{"compound": "CrNaSe2", "space_group": "R-3m", "system": "V_Cr^{×} center, pure-element reservoirs, 28-atom supercell", "method": "AM05", "remark": "doubtful: it includes the strain energy of another functional's geometry", "formation enthalpy [eV]": 2.49}
{"compound": "MgZnAl4O8", "space_group": "F-43m", "method": "HSE06@PBE", "calculated largest energy gap near the Fermi level [eV]": 6.139, "calculated HOMO-LUMO energy gap ΔE_HL [eV]": 6.139}
{"compound": "SnInAu", "space_group": "Amm2", "method": "DFT (LDA)", "remark": "doubtful: it includes the strain energy of another functional's geometry", "enthalpy of formation [eV/atom]": -0.23}
{"compound": "Ta3N5", "space_group": "Cmcm", "system": "(001) surface, 15.4 Å film", "method": "DFT-PBEsol", "surface formation energy [J/m^2]": 1.91}
{"compound": "Cs6ZnSnS6", "space_group": "Cm", "system": "Cl substituting for S (site 2 of 4), 1 in 12", "method": "DFT-PBEsol", "substitution energy [eV]": -0.16}
{"compound": "SrCaPt3O8", "space_group": "R3m", "method": "SevenNet-0 (machine-learned potential)", "Voigt–Reuss–Hill shear modulus [GPa]": 38.87, "E_Hill [GPa]": 105.5, "highest phonon frequency at q = 0 for the cell used in the calculation [1/cm]": 582.3, "enthalpy of mixing ΔH_mix from the R-3m end members Ca2Pt3O8 and Sr2Pt3O8 [meV atom⁻¹]": 3.581, "ν_H": 0.357, "polycrystalline longitudinal elastic wave velocity v_l [km/s]": 4.802}
{"compound": "NbTiC2", "space_group": "P2/m", "method": "PET-OMAD-S (machine-learned potential)", "K_0 [GPa]": 252}
{"compound": "3R-MoSe2", "space_group": "R3m", "method": "HSE06@PBE", "calculated band gap [eV]": 1.27, "experimental value": "MoSe2 (3-layer polytype, R3m): optical gap 1.51 eV (nanostructure, 2 layers, photoluminescence)"}
{"compound": "CrTiSe2 (11-20) surface", "space_group": "P-3m1", "system": "thickness t = 7.1 Å", "method": "DFT-PBEsol", "electron work function [eV]": 4.21}
{"compound": "Al2GaInSb4 (010) surface", "space_group": "Cm", "system": "thickness t = 6.6 Å", "method": "revPBE+D3", "ionisation energy [eV]": 4.51}
{"compound": "ScRbO2 (11-20) surface", "space_group": "R-3m", "system": "thickness t = 6.4 Å", "method": "DFT-PBE", "ionisation energy [eV]": 3.64}
{"compound": "MnFe5", "space_group": "C2/m", "system": "(100) surface, 10.2 Å film", "method": "DFT-PBEsol", "net spin moment [μB per atom]": 1.98}
{"compound": "HfSSe", "space_group": "P3m1", "method": "PET-OMat-S+D3(BJ) (machine-learned potential)", "average volume per atom [Å^3/atom]": 22.9}
{"compound": "Bi2Sb2Se3TeS2", "space_group": "Pm", "method": "PET-MAD-S 1.6+D3(BJ) (machine-learned potential)", "highest phonon frequency at q = 0 for the cell used in the calculation [1/cm]": 235.9, "enthalpy of mixing ΔH_mix from the Pm end members Bi2Sb2Se3Te3 and Bi2Sb2Se3S3 [meV atom⁻¹]": 0.656}
{"compound": "SnGeS2", "space_group": "Pmc21", "system": "sheet, 1 layer", "method": "DFT (LDA)", "cleavage energy E_cl [J/m^2]": 0.64}
{"compound": "Al6ZrHf", "space_group": "Cmcm", "method": "DFT-PBE", "enthalpy of formation [eV/atom]": -0.45}
{"compound": "zinc-blende TiC", "method": "DFT-PBEsol", "average volume per atom [Å^3/atom]": 12.9, "experimental value": "TiC (Fm-3m): volume 10.13 Å³/atom (diffraction)"}
{"compound": "PbSnCa4O8", "space_group": "P2/m", "method": "DFT-PBE", "mean interatomic distance between lead and its 6 nearest neighbouring atoms [Å]": 2.223, "mean interatomic distance between tin and its 6 nearest neighbouring atoms [Å]": 2.145}
{"compound": "NbSe2", "space_group": "R-3m", "system": "2D sheet, 1 layer thick", "method": "SevenNet-0 (machine-learned potential)", "remark": "doubtful: it includes the strain energy of another functional's geometry", "enthalpy of formation [eV/atom]": -0.80}
{"compound": "TlScRbCsCl6", "space_group": "F-43m", "method": "rSCAN", "remark": "doubtful: it includes the strain energy of another functional's geometry", "enthalpy of formation [eV/atom]": -2.14}
{"compound": "TiHf3N4", "space_group": "Pm-3m", "system": "V_Ti^{×} center, pure-element reservoirs, 32-atom supercell", "method": "MACE-MPA-0 (machine-learned potential)", "formation enthalpy [eV]": 1.69}
{"compound": "CuPdSi2Ge2", "space_group": "R3m", "system": "Sb_Si center (10-fold site), site fraction 1/8", "method": "DFT-r2SCAN", "substitution energy [eV]": 0.29}
{"compound": "ScGa2N3", "space_group": "P6_3mc", "system": "Cd_Ga center (site 1 of 2), 6.25% Cd-doped", "method": "DFT-PBE", "unit-cell parameter a [Å]": 3.329, "unit-cell edge length c [Å]": 16.13, "average distance from the dopant site to its 4 nearest neighbors [Å]": 2.210, "volumetric strain based on volume per atom [%]": 1.466}
{"compound": "TeO3 (100) surface", "space_group": "Pnma", "system": "thickness t = 10.6 Å", "method": "DFT-PBE", "conduction band minimum below the vacuum level [eV]": 8.41}
{"compound": "WC-type NbN (11-20) surface", "system": "thickness t = 4.4 Å", "method": "DFT-PBE", "average nearest-neighbor distance ⟨d_NN⟩ [Å]": 2.113, "film thickness measured between the outermost atomic centers [Å]": 2.775, "shortest nearest-neighbor distance [Å]": 2.068}
{"compound": "Ru2CuAl6", "space_group": "C2/m", "system": "(100) surface, 16.7 Å film", "method": "WC", "density of electronic states g(E) within roughly 0.2 eV on either side of the Fermi level [states/eV per atom]": 0.320}
{"compound": "V2MgO6", "space_group": "C2/m", "system": "v_O^{×} center (2-fold site), supercell size: 27 atoms", "method": "DFT-PBEsol", "largest displacement magnitude among host-lattice atoms [Å]": 0.326}
{"compound": "PdNi", "space_group": "P-3m1", "method": "MACE-MPA-0 (machine-learned potential)", "average volume per atom [Å^3/atom]": 13.4}
{"compound": "Li4BrCl3", "space_group": "Pm-3m", "method": "DFT-PBEsol", "highest phonon frequency at q = 0 for the cell used in the calculation [1/cm]": 307.5, "enthalpy of mixing ΔH_mix from the Fm-3m end members LiBr and LiCl [meV atom⁻¹]": 12.24}
{"compound": "GaInN2", "space_group": "P-4m2", "system": "V_Ga^{×} center, 32-atom supercell, -0.5% in-plane biaxial strain, (001)-oriented in the ordered crystal's frame", "method": "DFT-PBEsol", "total spin moment m_s of the cell [μ_B]": 2.987, "max. atomic spin moment m_s [μ_B]": 0.417}
{"compound": "AlGa3As4 (11-20) surface", "space_group": "R3m", "system": "thickness t = 6.0 Å", "method": "DFT-PBEsol", "conduction band minimum below the vacuum level [eV]": 4.94}
{"compound": "WGeSi", "space_group": "I4mm", "system": "(100) surface, 6.5 Å film", "method": "r²SCAN+SOC", "density of electronic states g(E) within roughly 0.2 eV on either side of the Fermi level [states/eV per atom]": 0.668}